First-principles data

| Compound | Symmetry | experiment | Theory | Volume [Å³/atom] |
|---|---|---|---|---|
| Tl₂MgNpS₄ | P2/m, monoclinic | - | r²SCAN+rVV10 | 24.5 |
| Zr₂Co₃Si | P6₃/mmc, hexagonal | - | r2SCAN meta-GGA | 13.6 |
| SrPuO₂I | P2₁/m, monoclinic | - | r²SCAN+rVV10 | 24.2 |
| ScTiPt₆ | P4/mmm, tetragonal | - | r2SCAN meta-GGA | 15.4 |
| TiRu₄Sn₃ | I4/mmm, tetragonal | - | r2SCAN meta-GGA | 15.8 |
| C₁₈F₁₆ | P1̄, triclinic | volume = 13.07 Å³/atom (293 K, diffraction) | r²SCAN+rVV10 | 11.8 |
| C₅H₇BrO₂ | P2₁2₁2₁, orthorhombic | volume = 10.23 Å³/atom (100 K, diffraction) | r²SCAN+rVV10 | 9.7 |
| TlUTiTe₅ | Pmma, orthorhombic | - | r²SCAN+rVV10 | 31.7 |
| NaAmIrH₆ | F4̄3m, cubic | - | r2SCAN meta-GGA | 11.0 |
| Hf₂Pd₂Au | Cmcm, orthorhombic | - | r2SCAN meta-GGA | 17.9 |
| V₂ReRu | P4/mmm, tetragonal | - | r2SCAN meta-GGA | 13.6 |
| NaAgAu₂Br₆ | P1, triclinic | - | r²SCAN+rVV10 | 28.7 |